Formula  Symmetry  Case  Functional  Remark  Result  lab value
Hf3Ta3BC5  Cm  -1.6% biaxial strain parallel to (001)  PBEsol  -  lattice parameter a 13.76 Å; lattice parameter b 3.154 Å; lattice parameter c 6.483 Å; mass per unit volume 13.91 g/cm3; avg. NN distance rNN 2.218 Å; smallest first-neighbour distance of carbon 2.201 Å  -
Ti7Nb2  P-6m2  -  PET-OMat-S (machine-learned potential)  -  ΔEf 0.04 eV atom⁻¹  -
Al3PAs2  P3m1  -  MS2  -  ΔEf -0.65 eV atom⁻¹  -
Tl2NiZrTe4  I-42m  -  revPBE  doubtful: it includes the strain energy of another functional's geometry  ΔEf -0.29 eV atom⁻¹  -
ordered Sn0.5Ge0.5  Imm2  -  r²SCAN  -  longest Ge bond length in the first coordination shell 2.655 Å  -
ordered Hf0.5Ti0.5GeO4  Cmmm  at the lattice parameters of HfZr2TiO8  r²SCAN  -  calculated smallest valence-to-conduction band gap at the same k-point 1.050 eV  -
BeS  Fm-3m  -  HSE06@PBE  -  calculated energy gap 1.86 eV  BeS (F-43m): band gap 5.5 eV
MgO2  I41/amd  -  revTPSS  -  density of states N(E) averaged over approximately EF ± 0.2 eV 1.546 states/eV per atom  -
KCrAs2O7  C2  -  PBE  -  max. atomic spin moment ms 3.043 μ_B  -
KLaZr2O6  I-42m  -0.8% biaxial strain in the (001) plane  PBE  -  atomic volume 14.0 Å3/atom  -
InBTeF4  F-43m  -  SevenNet-l3i5 (machine-learned potential)  -  atomic volume 18.2 Å3/atom  -
Bi2SbS3  P-3m1  -  PBEsol  -  atomic volume 23.4 Å3/atom  -
beta-tin Si  I41/amd  -1.2% uniaxial strain along [110]  r²SCAN  -  minimum optical phonon frequency ω_min at the Γ point (imaginary modes negative) 135.4 1/cm  -
TaRuAlCo  Pmmm  -  PET-OMat-S (machine-learned potential)  -  ΔEf -0.47 eV atom⁻¹  -
ScPb2TaO6  Amm2  -  MACE-MPA-0 (machine-learned potential)  -  atomic volume 14.3 Å3/atom  -
YInF6  P4/mmm  +1.5% biaxial strain parallel to (110)  PET-MAD-S 1.6 (machine-learned potential)  -  atomic volume 19.4 Å3/atom  -
ordered PbTi0.5Zr0.5O3  P4/mmm  -  MACE-MPA-0 (machine-learned potential)  without LO-TO splitting  highest optical phonon frequency at Γ 716 1/cm  -
TaVO5  Pmn21  -1.5% biaxial strain parallel to (100)  PBE  -  atomic volume 13.1 Å3/atom  unstrained TaVO5 (Pnma): volume 16.19 Å³/atom (diffraction)
spinel magnesium scandium selenide  Fd-3m  -  rVV10  -  directionally averaged hole effective mass (harmonic mean) 0.405 m₀  -
SbBP2  P3m1  -  vdW-DF-C09  -  minimum optical phonon frequency ω_min at the Γ point (imaginary modes negative) 72.59 1/cm  -
CdGa2GeN4  I-4  +0.75% biaxial strain in the (001) plane  PBEsol  -  electron band mass 0.12 m₀  -
BaSnZr2O6  Pmm2  -3.6% biaxial (010) strain at constant perpendicular cell length  PBE  -  avg. NN distance rNN 2.141 Å; smallest first-neighbour distance of tin 2.360 Å; longest Sn bond length in the first coordination shell 2.369 Å  -
CsNiCl3  P63/mmc  -  r²SCAN  -  ΔEf -1.60 eV atom⁻¹  -
ordered Sc0.5In0.5N  P-3m1  -  HSE06  -  calculated energy gap 1.77 eV  -